Calculated properties

Within PBE+D3(BJ), hafnium ditelluride [P3̄m1] is found to have a C13 of 13.93 GPa, a C33 of 55.38 GPa and a C44 of 22.60 GPa.
Within PBE, Na3Li3As2 [P3m1] is found to have a C13 of 6.94 GPa, a C33 of 66.37 GPa and a C44 of 7.78 GPa.
Within PBE, ZrSi₅C₆ [P31m] is found to have a C13 of 93.53 GPa, a C33 of 380.5 GPa, a C44 of 119.7 GPa, a Poisson's ratio from the Hill-averaged bulk and shear moduli of 0.239, a speed of sound (longitudinal, polycrystalline) of 9.899 km/s and a vt (polycrystal) of 5.799 km/s.
TiNiSi₂ [P4/mmm] was studied in PBEsol, where its C13 equals 118.2 GPa, its C33 equals 282.6 GPa, its C44 equals 52.60 GPa and its Poisson's ratio from the Hill-averaged bulk and shear moduli equals 0.363.
ScAlO3 [R3c] was studied in PBE, where its C13 equals 89.43 GPa, its C33 equals 245.6 GPa, its C44 equals 96.08 GPa, its Poisson's ratio from the Hill-averaged bulk and shear moduli equals 0.267, its speed of sound (longitudinal, polycrystalline) equals 8.832 km/s and its vt (polycrystal) equals 4.982 km/s. When ScAlO3 (Pnma) is measured, the transverse speed of sound is 4.86 km/s (polycrystal, bulk density 4.15 g/cm3). When ScAlO3 (perovskite, Pnma) is measured, the longitudinal speed of sound is 10.08 km/s (isotropic aggregate value).
Within PBE, B2NP [P3m1] is found to have a C13 of 55.28 GPa, a C33 of 643.7 GPa, a C44 of 166.6 GPa, a Poisson's ratio from the Hill-averaged bulk and shear moduli of 0.164, an empirically estimated Vickers hardness of 27.98 GPa and a speed of sound (longitudinal, polycrystalline) of 12.15 km/s.
InGa4P5 [I-4] was studied in PBEsol, where its C13 equals 58.43 GPa, its C33 equals 125.1 GPa, its C44 equals 61.53 GPa, its Poisson's ratio from the Hill-averaged bulk and shear moduli equals 0.251, its empirically estimated Vickers hardness equals 7.239 GPa and its speed of sound (longitudinal, polycrystalline) equals 5.775 km/s.
ScInN₂ [R3̄m] was studied in PBEsol, where its C13 equals 100.1 GPa, its C33 equals 357.6 GPa and its C44 equals 85.15 GPa.
PbTaAsO₆ [P312] was studied in PBE, where its C13 equals 53.93 GPa, its C33 equals 108.3 GPa, its C44 equals 34.87 GPa, its Poisson's ratio from the Hill-averaged bulk and shear moduli equals 0.316, its speed of sound (longitudinal, polycrystalline) equals 4.675 km/s and its vt (polycrystal) equals 2.427 km/s.
Within PBE+D3(BJ), Al5P2As3 [R3m] is found to have a C13 of 39.39 GPa, a C33 of 155.8 GPa, a C44 of 38.87 GPa, a Poisson's ratio from the Hill-averaged bulk and shear moduli of 0.262, an empirically estimated Vickers hardness of 6.681 GPa and a speed of sound (longitudinal, polycrystalline) of 6.535 km/s.
NiRuAl2 [P4/mmm] was studied in PBEsol, where its C13 equals 125.7 GPa, its C33 equals 335.3 GPa, its C44 equals 115.8 GPa, its direction-averaged Drude plasma frequency equals 5.061 eV, its in-plane Drude plasma frequency equals 5.287 eV and its Drude plasma energy ħω_p along the c axis equals 4.575 eV.
Within LDA, 1T-PtSe2 [P-3m1] is found to have a C13 of 53.35 GPa, a C33 of 69.59 GPa, a C44 of 42.78 GPa and a Poisson's ratio from the Hill-averaged bulk and shear moduli of 0.281. Experimentally, PtSe2 (layered, P-3m1) has a C33 of 31.8 GPa (film, low-frequency Raman and coherent phonon spectroscopy).
YAlN₂ [R3̄m] was studied in PBEsol, where its C13 equals 97.36 GPa, its C33 equals 419.3 GPa, its C44 equals 107.8 GPa, its Poisson's ratio from the Hill-averaged bulk and shear moduli equals 0.282, its speed of sound (longitudinal, polycrystalline) equals 7.930 km/s and its vt (polycrystal) equals 4.367 km/s.
Within PBEsol, ZnHfO₃ [R3c] is found to have a C13 of 129.3 GPa, a C33 of 258.9 GPa, a C44 of 80.14 GPa, a Poisson's ratio from the Hill-averaged bulk and shear moduli of 0.316, a speed of sound (longitudinal, polycrystalline) of 5.891 km/s and a vt (polycrystal) of 3.056 km/s.
Pt2GeSi [P4/mmm] was studied in PBE, where its C13 equals 152.9 GPa, its C33 equals 182.6 GPa, its C44 equals 15.76 GPa, its Poisson's ratio from the Hill-averaged bulk and shear moduli equals 0.455, its speed of sound (longitudinal, polycrystalline) equals 3.718 km/s and its vt (polycrystal) equals 1.066 km/s.
Within PBE+D3(BJ), Al₂TeSe [R3m] is found to have a C13 of 10.77 GPa, a C33 of 33.57 GPa and a C44 of 9.16 GPa.
Within PBEsol, AlB2-type yttrium diboride is found to have a C13 of 87.19 GPa, a C33 of 349.3 GPa, a C44 of 172.5 GPa, a direction-averaged Drude plasma frequency of 5.282 eV, an in-plane Drude plasma frequency of 5.498 eV and a Drude plasma energy ħω_p along the c axis of 4.822 eV.
Within PBE, Li₂TaSbO₆ [R3̄] is found to have a C13 of 102.0 GPa, a C33 of 279.1 GPa, a C44 of 121.3 GPa, a Poisson's ratio from the Hill-averaged bulk and shear moduli of 0.219, a speed of sound (longitudinal, polycrystalline) of 6.732 km/s and a vt (polycrystal) of 4.038 km/s.
Ti₂Pt₂GeSi [P4̄m2] was studied in r2SCAN, where its C13 equals 140.9 GPa, its C33 equals 238.0 GPa, its C44 equals 94.27 GPa, its Poisson's ratio from the Hill-averaged bulk and shear moduli equals 0.317, its speed of sound (longitudinal, polycrystalline) equals 5.343 km/s and its vt (polycrystal) equals 2.767 km/s.
Within PBEsol, HgMg₂S₂Se [P3m1] is found to have a C13 of 38.03 GPa, a C33 of 84.95 GPa and a C44 of 13.58 GPa.
CdHgI₄ [P4̄m2] was studied in PBE+D3, where its C13 equals 10.57 GPa, its C33 equals 16.20 GPa and its C44 equals 6.93 GPa.
Within LDA, Na₃Cl₂I [P6̄m2] is found to have a C13 of 14.43 GPa, a C33 of 57.28 GPa and a C44 of 5.12 GPa.
hcp copper [P6₃/mmc] was studied in PBE, where its C13 equals 85.67 GPa, its C33 equals 246.5 GPa, its C44 equals 41.91 GPa, its Poisson's ratio from the Hill-averaged bulk and shear moduli equals 0.340, its speed of sound (longitudinal, polycrystalline) equals 4.823 km/s and its vt (polycrystal) equals 2.375 km/s. Experiment gives Cu (Fm-3m) a longitudinal speed of sound of 5010 m/s, or 5.01 km/s (298 K, rolled) and a transverse speed of sound of 2270 m/s (298 K, rolled). Experiment gives Cu (fcc, Fm-3m) a Poisson's ratio of 0.33 (approximate).
Within vdW-DF-C09, magnesium germanium nitride [R3̄m] is found to have a C13 of 44.90 GPa, a C33 of 411.3 GPa, a C44 of 134.6 GPa, a Poisson's ratio from the Hill-averaged bulk and shear moduli of 0.171, a speed of sound (longitudinal, polycrystalline) of 8.586 km/s and a vt (polycrystal) of 5.410 km/s.
Within PBE, Mg₂TiSiO₆ [R3] is found to have a C13 of 79.60 GPa, a C33 of 284.4 GPa, a C44 of 81.81 GPa, a Poisson's ratio from the Hill-averaged bulk and shear moduli of 0.267, a speed of sound (longitudinal, polycrystalline) of 8.989 km/s and a vt (polycrystal) of 5.066 km/s.
Within PBE, GeCuPF [P4/mmm] is found to have a C13 of 47.71 GPa, a C33 of 290.9 GPa, a C44 of 28.83 GPa, a Poisson's ratio from the Hill-averaged bulk and shear moduli of 0.261, a speed of sound (longitudinal, polycrystalline) of 5.140 km/s and a vt (polycrystal) of 2.923 km/s.
Within PBEsol, InSc₄N₅ [I4/m] is found to have a C13 of 120.6 GPa, a C33 of 377.0 GPa and a C44 of 154.9 GPa.
Within PBEsol, WRu [P6̄m2] is found to have a C13 of 185.3 GPa, a C33 of 621.4 GPa, a C44 of 119.6 GPa, a Poisson's ratio from the Hill-averaged bulk and shear moduli of 0.321, a speed of sound (longitudinal, polycrystalline) of 5.556 km/s and a vt (polycrystal) of 2.852 km/s.
Within GFN1-xTB (tight binding), CSi₁₃ [R3] is found to have a C13 of 54.18 GPa, a C33 of 186.8 GPa, a C44 of 46.29 GPa, a Poisson's ratio from the Hill-averaged bulk and shear moduli of 0.274, an empirically estimated Vickers hardness of 7.853 GPa and a speed of sound (longitudinal, polycrystalline) of 8.650 km/s.
Within PBE, VTaC₂ [P4/mmm] is found to have a C13 of 114.5 GPa, a C33 of 694.8 GPa and a C44 of 180.0 GPa.
ZrTe2 [P-3m1] was studied in r²SCAN+D3(BJ), where its C13 equals 10.17 GPa, its C33 equals 36.01 GPa, its C44 equals 14.84 GPa and its Poisson's ratio from the Hill-averaged bulk and shear moduli equals 0.197.
Within PBE, InAl2 [P-3m1] is found to have a C13 of 38.00 GPa, a C33 of 74.02 GPa, a C44 of 1.16 GPa and a Poisson's ratio from the Hill-averaged bulk and shear moduli of 0.444.